DFT results

According to DFT-HSE06, Mg3Al2O6 (R3m) has an atomic volume of 10.4 Å^3/atom.
According to DFT-PBEsol, CoPd4Ni2Ag (P4mm) has an atomic volume of 13.4 Å^3/atom.
At the MS0 level, AgBr3 (R-3m) shows an atomic volume of 31.9 Å^3/atom.
At the DFT-r2SCAN level, TaMnNi2 (P4/mmm) shows an atomic volume of 12.5 Å^3/atom.
At the rMS-RPBEl level, LaIr2AsSi (I4mm) shows an atomic volume of 17.8 Å^3/atom.
According to DFT-HSE06, La2CdPtO6 (R-3) (-1.2% uniaxial strain along [1-100]) has an atomic volume of 13.7 Å^3/atom.
At the DFT-r2SCAN level, CdHgZn3S5 (R3m) shows an atomic volume of 21.9 Å^3/atom.
At the DFT-r2SCAN level, MgHg5SeTe5 (P3m1) shows an atomic volume of 34.0 Å^3/atom.
According to SevenNet-0 (machine-learned potential), RhAgCu2 (Pmm2) has an atomic volume of 14.2 Å^3/atom.
According to GAM, Au4GeSb3 (Pm-3m) has an atomic volume of 25.1 Å^3/atom.
At the DFT-r2SCAN level, NiCu10Al3 (P3m1) shows an atomic volume of 12.1 Å^3/atom.
According to MS0, Mg2ScBiO6 (R3) has an atomic volume of 11.6 Å^3/atom.
At the DFT-PBEsol level, GeBi2Se2Te2 (R-3m) shows an atomic volume of 27.5 Å^3/atom.
At the DFT (LDA) level, Li3BiSe4 (I-42m) shows an atomic volume of 24.3 Å^3/atom.
According to EAM (force field), TiAu3 (Pm-3m) has an atomic volume of 17.5 Å^3/atom.
At the SCAN level, Ga2AsBi (I-42d) (at 4.5 GPa) shows an atomic volume of 25.0 Å^3/atom.
According to PET-OMat-S (machine-learned potential), BeHgZn3Se5 (C2) (Imm2 order with 20% unlike pairs) has an atomic volume of 23.5 Å^3/atom.
According to DFT-PBEsol, TaNb3Mo3Al (R3) (+1.5% biaxial strain in the (11-20) plane) has an atomic volume of 16.7 Å^3/atom.
At the MACE-MPA-0 (machine-learned potential) level, stannite-type Cu2CdSnTe4 shows an atomic volume of 31.2 Å^3/atom.
According to CHGNet 0.3.0+D3(BJ) (machine-learned potential), cubic calcium metasilicate perovskite (Pm-3m) (at 6 GPa) has an atomic volume of 8.9 Å^3/atom. Measurements on CaSiO3 (P-1) at ambient pressure find a volume of 13.36 Å³/atom (diffraction).
According to OFR2, ScInPbCl6 (P312) (+0.5% uniaxial strain along [0001]) has an atomic volume of 30.2 Å^3/atom.
According to DFT-PBEsol, Na2SrBe2F8 (R-3m) has an atomic volume of 11.6 Å^3/atom.
According to DFT-PBEsol, Ni3Cu7 (C2/m) (+2% biaxial strain in the (010) plane) has an atomic volume of 11.2 Å^3/atom.
At the DFT-r2SCAN level, BaAu2Ge (P6_3/mmc) shows an atomic volume of 25.9 Å^3/atom.
According to DFT-PBEsol, Ru4NiCu3Al8 (Amm2) (+0.5% biaxial strain in the (010) plane) has an atomic volume of 13.0 Å^3/atom.
According to SevenNet-l3i5 (machine-learned potential), SrZnBiF (P4/nmm) (+1% biaxial strain in the (001) plane) has an atomic volume of 24.6 Å^3/atom.
At the PET-MAD-S 1.6 (machine-learned potential) level, Pt2In (I4/mmm) (at 15 GPa) shows an atomic volume of 15.5 Å^3/atom.
According to DFT-PBEsol, MnPb4 (Fmmm) (-2% biaxial strain in the (001) plane) (remark: not the ground state) has an atomic volume of 27.1 Å^3/atom.
At the MS-B86bl level, Sc2Se (P63mc) shows an atomic volume of 23.1 Å^3/atom.
At the rev-vdW-DF2 level, CaPdCl6 (R-3m) shows an atomic volume of 28.4 Å^3/atom.
According to DFT-HSE06, Pd6SbTe2 (I4mm) (at 5 GPa) has an atomic volume of 18.2 Å^3/atom.
According to SevenNet-0 (machine-learned potential), Sc6S2OSe6 (Imm2) has an atomic volume of 32.5 Å^3/atom.